RPA@r2SCAN predicts that cassiterite (SnO2) has an energy relative to the Fd-3m structure of -272.9 meV/atom.

PBEsol+DMFT gives Mn6S3SeTe2 (Cm, #8) (in the Zn6S3SeTe2 lattice) (remark: doubtful: the cells may differ in a second way, such as a distortion that only some of them made, so their differences needn't come from the stated change) a largest lasting moment of a d shell in the paramagnet of 4.317 μB and a largest instantaneous moment of a d shell of 4.376 μB.

DFT-r2SCAN predicts that AlZn2CuTe4 (Aem2, #39) has an energy relative to the I-42m order of 10.88 meV/atom.

DFT-r2SCAN gives Co2Ca3O6 (R-3c, #167) a net magnetic moment of 0.36 μB per atom. Experimentally, it has a saturation moment per atom of 0.4364 μB (Co2Ca3O6-type chain structure, magnetization).

DFT-r2SCAN gives CoMoW (Imm2, #44) a density of states within about 0.2 eV of the Fermi level of 1.095 states/eV per atom and a mean Fermi velocity of 2.694 10⁵ m/s.

DFT-PBEsol predicts that Ag2BaGeSe4 (I-42m, #121) has a volume of 26.0 Å³ per atom. Measurements on Ag2BaGeSe4 (I222) find a volume of 26.44 Å³/atom (diffraction).

PET-OMAD-S (machine-learned potential) gives IrZnBr6 (P-3, #147) a formation energy of -0.52 eV per atom.

DFT-r2SCAN predicts that TiTaFeCo (F-43m) (-2% biaxial strain in the (001) plane) has a mean in-plane stress, positive in tension of -6.749 GPa.

WC gives Al3CoAg2Mo2 (P4mm, #99) (remark: doubtful: it includes the strain energy of another functional's geometry) a formation energy of 0.11 eV per atom.

PET-OMat-S (machine-learned potential) gives Ruddlesden-Popper Sr2TiO4 (I4/mmm) a volume of 13.9 Å³ per atom. Experimentally, it has a volume of 13.58 Å³/atom (diffraction).

MACE-MPA-0 (machine-learned potential) predicts that Ag3NiIr2 (C2/m, #12) has a volume of 15.4 Å³ per atom.

r2SCAN+D3(BJ) predicts that Sb2As2Te3 (Pm, #6) (at 6 GPa) has a lattice constant a of 6.993 Å, a lattice constant b of 4.044 Å, a lattice constant c of 12.97 Å, a density of 7.149 g/cm³, a mean distance to the nearest neighbour of 2.814 Å and a shortest distance from As to its first shell of neighbours of 2.695 Å.

DFT-r2SCAN gives Al3Cu3Zr2Sc (Amm2, #38) a volume of 16.5 Å³ per atom.

DFT (LDA) gives Ni2Ru3Mo5 (Cm, #8) (at 2.5 GPa) a density of states within about 0.2 eV of the Fermi level of 0.952 states/eV per atom.

vdW-DF-cx gives LaSr5N4 (C2/m, #12) (remark: doubtful: it includes the strain energy of another functional's geometry) a formation energy of -1.02 eV per atom.

DFT-HSE06 gives MgNiC2O6 (R-3) a net magnetic moment of 0.20 μB per atom.

MACE-MPA-0 (machine-learned potential) gives CuNpPO (P4/nmm, #129) a formation energy of -1.61 eV per atom.

DFT-HSE06 predicts that Sn2SO5 (P-421c) has a calculated band gap of 4.60 eV.

DFT-PBEsol gives Zn7S5Se2 (C2/m) a formation energy of -0.51 eV per atom.

DFT-PBEsol predicts that ordered Mg0.2Zn0.8O (Immm, #71) (biaxial ε_∥ = -1%, (001) plane) has a calculated smallest direct gap of 1.324 eV. When Mg0.2Zn0.8O (alloy, Fm-3m) is measured, the smallest direct gap is 4.73 eV (film, abstract says band gap).

DFT-PBEsol predicts that GaPt6Ge (I-42m, #121) has a calculated band gap of 0.00 eV.

LDA+SOC predicts that IrSr6O (P-31m, #162) has a density of states within about 0.2 eV of the Fermi level of 0.655 states/eV per atom.

HSE06+BSE predicts that TlKC2O6 (R-3, #148) has a binding energy of the lowest direct exciton of 1.336 eV, an energy of the lowest bright exciton of 3.181 eV, an onset of strong absorption (10 per μm) of 3.019 eV, a reflectance at 589 nm of 11.03 % and a refractive index at 589 nm of 1.995.

DFT-PBEsol gives CuAgPtFe (I-4m2, #119) a volume of 13.7 Å³ per atom.

DFT-r2SCAN gives CdCuCe (P-62m, #189) a density of states within about 0.2 eV of the Fermi level of 1.860 states/eV per atom, a spin polarisation near the Fermi level of 56.16 % and a largest spin moment on one atom of 0.820 μB.

DFT-PBEsol gives Al3YN4 (R3m, #160) (remark: doubtful: the cell is unstable against strain in DFT) an elastic constant C11 of 240.9 GPa, an elastic constant C12 of 148.4 GPa, an elastic constant C13 of 79.43 GPa, an elastic constant C33 of 387.5 GPa and an elastic constant C44 of -221.2 GPa.

DFT-r2SCAN predicts that CuLa3 (Pnma, #62) has a lattice constant a of 7.147 Å, a lattice constant b of 10.48 Å, a lattice constant c of 6.722 Å, a density of 6.333 g/cm³, a mean distance to the nearest neighbour of 2.984 Å and a shortest distance from Cu to another atom of 2.971 Å.

DFT-PBEsol gives MoPb3O6 (C2/m, #12) a hole mass (harmonic mean over directions) of 0.546 m_e.

DFT-r2SCAN predicts that ZnCaGe (P63/mmc, #194) has a formation energy of -0.62 eV per atom.

MACE-MPA-0 (machine-learned potential) predicts that Fe3Co3Pt4 (P3m1) has an elastic constant C44 of 29.50 GPa, a Poisson's ratio (Hill average) of 0.371, a longitudinal speed of sound in a polycrystal of 4.463 km/s, a transverse speed of sound in a polycrystal of 2.021 km/s and an elastic Debye temperature of 284.9 K.

DD-RSH-CAM gives Y6WO12 (R-3) (at 8 GPa) an onset of strong absorption (10 per μm) of 6.020 eV, a reflectance at 589 nm of 10.66 %, a refractive index at 589 nm of 1.970, an extinction coefficient at 589 nm of 0.000, a refractive index at 193 nm of 2.647 and an extinction coefficient at 193 nm of 0.640.

WC gives PtMn3 (Pm-3m, #221) (remark: not the ground state) a net magnetic moment of 0.43 μB per atom.